Computed values

ordered Cd0.5Zn0.5Cl2, free-standing 2D crystal, on the lattice of MgZnCl4
functional: r2SCAN+D3(BJ)
E_vac − E_VBM: 7.97 eV

TiNb (R-3m)
functional: PBEsol
near-Fermi-level density of states (DOS, window half-width ≈ 0.2 eV): 1.636 states/eV per atom
mean carrier speed at the Fermi energy: 3.913 10⁵ m/s

MgO8Ta2Zr (#8), +3% biaxial strain in the (001) plane
functional: PET-OMAD-S+D3(BJ) (machine-learned potential)
strain energy per atom: 18.71 meV/atom
⟨σ_∥⟩ (tension positive): 8.078 GPa

CdMnTe2 (#164)
functional: RPBE
remark: without LO-TO splitting
top zone-centre optical mode: 155 cm-1

trigonal Te (P3221)
functional: AM05
remark: doubtful: the gap is so narrow that the bands may be crossed or inverted
calculated E_g (direct): 0.078 eV
observed: band gap 0.32 eV (hexagonal, electrical conductivity)

ordered SnS0.5Se0.5 (#123), +1.6% uniaxial strain along [100]
functional: PBE
volume: 26.5 Å3/atom

As2Ga3P (#156)
functional: PBEsol
volume: 21.8 Å3/atom

Ga (I-43d), +1.5% uniaxial strain along [110]
functional: PBE
volume: 19.0 Å3/atom
observed: unstrained Ga (Cmcm): volume 18.63 Å³/atom (220 K, diffraction)

CoFe2Pt (#160)
functional: PBE
near-Fermi-level density of states (DOS, window half-width ≈ 0.2 eV): 0.881 states/eV per atom
mean carrier speed at the Fermi energy: 3.121 10⁵ m/s
spin polarization P close to the Fermi level: -60.65 %
largest atomic spin magnetic moment: 2.811 μB

Pb6S5Se (#12), at 4 GPa
functional: r2SCAN
unit-cell parameter a: 18.14 Å
unit-cell edge length b: 4.164 Å
c-axis lattice parameter: 8.324 Å
calculated density: 8.044 g/cm3
⟨d_NN⟩: 2.920 Å
shortest center-to-vertex distance in the Pb coordination polyhedron: 2.902 Å

ordered Mg0.5Cd0.25Zn0.25O (#99)
functional: HSE06@PBE
calculated electronic band gap: 1.76 eV

PbSn9 (#5), at 2 GPa
functional: PBEsol
calculated density: 8.021 g/cm3
⟨d_NN⟩: 2.987 Å
shortest center-to-vertex distance in the Sn coordination polyhedron: 2.961 Å
maximum first-shell Sn–neighbour separation r_max: 3.191 Å
relative change in volume ΔV/V_0: -3.396 %